Simulation summary

CuAgCl2 (No. 160) (1.5 GPa) was studied in PBE, where its computed Eg equals 0.34 eV. SrRuO3 (Pnma) (-2.4% biaxial strain in the (100) plane) was studied in PET-OMat-S (machine-learned potential), where its energy relative to the unstrained structure equals 11.54 meV atom⁻¹ and its avg. in-plane stress (+ = tension) equals -6.389 GPa. ScYO3 (R3c) was studied in PBEsol (remark: doubtful), where its hole effective mass mh* harmonically averaged over directions equals 1.823 m0. Within PBEsol, Hg2Th (No. 194) (remark: without LO-TO splitting) is found to have a highest phonon wavenumber at q = 0 (without LO–TO splitting) of 135 cm-1. Within PBEsol, VHf2N3 (No. 10) is found to have a density of electronic states g(E) within roughly 0.4 eV on either side of the Fermi level of 0.432 states/eV per atom, a DOS spin polarization near EF of 18.31 % and a maximum atom-resolved spin moment of 1.216 μB. A freestanding sheet of Sb2SeTe2 (+4.8% equibiaxial in-plane strain) was studied in PW91 (remark: doubtful: the gap is so narrow that the bands may be inverted), where its CBM effective mass equals 0.09 m0. A freestanding sheet of BiSbTe3 was studied in WC (remark: doubtful), where its electron affinity (EA) equals 4.31 eV. Within PET-OMat-S (machine-learned potential), ordered Ge0.5Si0.5O2 (No. 65) ((001) biaxial strain, ε = +0.75%) (remark: without LO-TO splitting) is found to have a highest phonon wavenumber at q = 0 (without LO–TO splitting) of 826 cm-1. hexagonal-diamond Ge (P63/mmc) (+0.8% uniaxial strain along [11-20]) was studied in PBE, where its mean atomic volume equals 24.3 Å³ per atom. Experiment gives unstrained Ge (Fd-3m) a volume of 22.64 Å³/atom (298 K, diffraction). rock-salt LaP (Fm-3m) was studied in LDA, where its mean atomic volume equals 26.4 Å³ per atom. Experiment gives it a volume of 27.34 Å³/atom (diffraction). Within PW91, AlScIn4N6 (No. 156) (remark: doubtful: it includes the strain energy of another functional's geometry) is found to have a ΔEf of -0.41 eV atom⁻¹. L12 TaIr3 (Pm-3m) was studied in CHGNet 0.3.0 (machine-learned potential), where its mean atomic volume equals 15.1 Å³ per atom. Measurements on TaIr3 (Pm-3m) find a volume of 14.70 Å³/atom (diffraction). WRe3Se2Te6 (P3m1) was studied in r2SCAN, where its total magnetic moment per atom equals 0.24 μB per atom. SnHfP2I2 (No. 6) was studied in r2SCAN, where its density of electronic states g(E) within roughly 0.2 eV on either side of the Fermi level equals 0.252 states/eV per atom. Cd5MgS6 (No. 8) was studied in PET-OMat-S (machine-learned potential), where its mean atomic volume equals 25.6 Å³ per atom. beta-brass (CuZn) (Pm-3m) was studied in PBE, where its density of electronic states g(E) within roughly 0.2 eV on either side of the Fermi level equals 0.253 states/eV per atom, its average vF equals 13.44 10⁵ m/s, its G_Hill equals 32.77 GPa, its isotropic Young's modulus in the Voigt–Reuss–Hill (VRH) scheme equals 89.70 GPa, its elastic stiffness c11 equals 121.6 GPa and its elastic stiffness c12 equals 109.8 GPa. Measurements on CuZn (Pm-3m) find a shear modulus of 36.9 GPa (298 K, Hill average of single-crystal elastic constants, ultrasonic), a C11 of 129.1 GPa (single crystal) and a C12 of 109.7 GPa (experiment). Measurements on CuZn (bcc) find a Young's modulus of 98.067 GPa (polycrystal). Within MACE-MPA-0 (machine-learned potential), BAl7N8 (No. 8) is found to have a ΔEf of -1.32 eV atom⁻¹. GeHfO4 (No. 65) was studied in PBEsol, where its softest optical mode frequency at q = 0 (negative if unstable) equals 132.1 cm-1, its average ε∞ equals 4.686 and its n_avg (long-wavelength limit, mean over directions) equals 2.165. TiSi3O8 (No. 160) was studied in PBE, where its mean atomic volume equals 19.0 Å³ per atom. Within Vashishta (force field), high quartz (SiO2) (uniaxial strain ∥ [1-100]: +2.4%, transverse dimensions constant) is found to have an energy relative to the unstrained structure of 2.019 meV atom⁻¹ and a stress along the uniaxial loading direction (positive for tension) of 1.979 GPa. ordered InSe0.5S0.5 (No. 160) was studied in PBE+D3(BJ), where its elastic stiffness c13 equals 14.13 GPa, its elastic stiffness c33 equals 34.89 GPa and its elastic stiffness c44 equals 10.47 GPa. TiSiN2O (No. 4) was studied in PBE, where its mean Ti-site bond distance (CN = 4) equals 1.897 Å. VHf2NbC4 (Pmmm) (-3% biaxial strain in the (001) plane) was studied in LDA, where its density of electronic states g(E) within roughly 0.2 eV on either side of the Fermi level equals 0.360 states/eV per atom. Within LDA, berndtite (SnS2) (No. 164) ((0001) biaxial strain, ε = +0.8%) is found to have a mean atomic volume of 21.7 Å³ per atom. Within PBE+U, NiHg2F6 (No. 136) is found to have a maximum atom-resolved spin moment of 1.840 μB. Nb4Ti4C5 (No. 8) ((001) biaxial strain, ε = +3.6%) was studied in r2SCAN, where its density of electronic states g(E) within roughly 0.4 eV on either side of the Fermi level equals 0.450 states/eV per atom. Within r2SCAN, V2SrNaF11 (No. 87) is found to have a total magnetic moment per atom of 0.13 μB per atom. AlB3N4 (C2/m) was studied in PBE+D3(BJ), where its computed Eg (direct) equals 2.418 eV. Within PBE, ordered Sn0.25Si0.25Ge0.5 (No. 156) (-1.5% uniaxial strain parallel to [1-100]) is found to have an average lateral strain of 0.364 %. Within r2SCAN, NaLaTi2O6 (Pmm2) (at 5 GPa) is found to have a computed Eg (direct) of 2.715 eV. Within r2SCAN, ordered Zr0.75Ti0.25O2 (No. 25) is found to have a ΔEf of -3.56 eV atom⁻¹. PdPtGeSi (Pm) was studied in r2SCAN, where its density of electronic states g(E) within roughly 0.4 eV on either side of the Fermi level equals 0.245 states/eV per atom.